DFT results

With SCAN, we obtain for tetragonal PbCdSe<sub>2</sub> [P4/mmm, #123] (at 1.5 GPa) an atomic volume of 25 Å3/atom.

With PET-OMAD-S (machine-learned potential), we obtain for monoclinic Ru<sub>3</sub>Sb<sub>4</sub> [C2/m, #12] an atomic volume of 19 Å3/atom.

With PET-MAD-S 1.6 (machine-learned potential), we obtain for tetragonal ThCu<sub>2</sub>Pb<sub>2</sub> [P4/nmm, #129] an atomic volume of 22 Å3/atom.

With DFT-PBE, we obtain for alpha-NiS [P6<sub>3</sub>/mmc, #194] an atomic volume of 13 Å3/atom. Experiment gives NiS (P63/mmc) a volume of 13.71 Å³/atom (300 K, diffraction).

Calculations on trigonal YLuO<sub>3</sub> [P3m1, #156] with SevenNet-0 (machine-learned potential) yield an atomic volume of 13 Å3/atom.

Calculations on orthorhombic ordered Ge<sub>0.8</sub>Si<sub>0.2</sub> [Imma, #74] (+1.5% equibiaxial strain in (001)) with DFT-PBEsol yield an atomic volume of 23 Å3/atom.

Calculations on 14H-SiC (+1% equibiaxial strain in (0001)) with Tersoff (force field) yield an atomic volume of 10 Å3/atom. Measurements on unstrained SiC (P3m1) find a volume of 10.35 Å³/atom (diffraction).

Calculations on Zn4S2SeTe [P3m1] (P3m1 order with 40% unlike pairs) with Stillinger-Weber (force field) yield an atomic volume of 23 Å3/atom.

With AM05, we obtain for monoclinic Zn<sub>4</sub>SiS<sub>6</sub> [Cc, #9] an atomic volume of 20 Å3/atom.

With MACE-MPA-0+D3(BJ) (machine-learned potential), we obtain for SnTeO4 [Cmmm] an atomic volume of 14 Å3/atom.

With DFT-PBEsol, we obtain for rhombohedral Pd<sub>2</sub>Ni<sub>5</sub> [R-3m, #166] (↑↓↑↓ spin stacking of (11-20) planes) an atomic volume of 12 Å3/atom.

Calculations on tetragonal In<sub>3</sub>As<sub>2</sub>Sb [I-4m2, #119] with MACE-MPA-0 (machine-learned potential) yield an atomic volume of 32 Å3/atom.